## zinc-blende CdTe in F-43m
vdW-DF-cx results
average volume per atom: 34.8 Å³ per atom
experiment: volume 34.01 Å³/atom (diffraction)

## rhombohedral Li-Zn-Sn compound Li3ZnSn in R3m
GGA-PBE results
average volume per atom: 17.0 Å³ per atom

## orthorhombic Ta3CN2 in Amm2
GGA-PBE results
average volume per atom: 11.8 Å³ per atom

## diamond-cubic germanium
AM05 results
average volume per atom: 23.6 Å³ per atom
experiment: volume 22.64 Å³/atom (298 K, diffraction)

## Sn2Ge2Se2STe in Pm
rev-vdW-DF2 results
average volume per atom: 26.1 Å³ per atom

## TaN in P-62m
LDA results
average volume per atom: 11.0 Å³ per atom
experiment: volume 11.34 Å³/atom (diffraction)

## monoclinic Zr2Nb3C2N3 in Cm
GGA-PBEsol results
average volume per atom: 11.3 Å³ per atom

## tetragonal lithium aluminum gallium carbide Li2AlGaC2 in P-4m2
r²SCAN+D3(BJ) results
average volume per atom: 9.9 Å³ per atom